First-principles data

Experiment gives TiSrO3 (I4/mcm) a band gap of 3.26 eV (perovskite, single crystal, 3 K, optical absorption). According to DFT-PBE, antiferrodistortive TiSrO3 has a calculated smallest direct gap of 1.928 eV.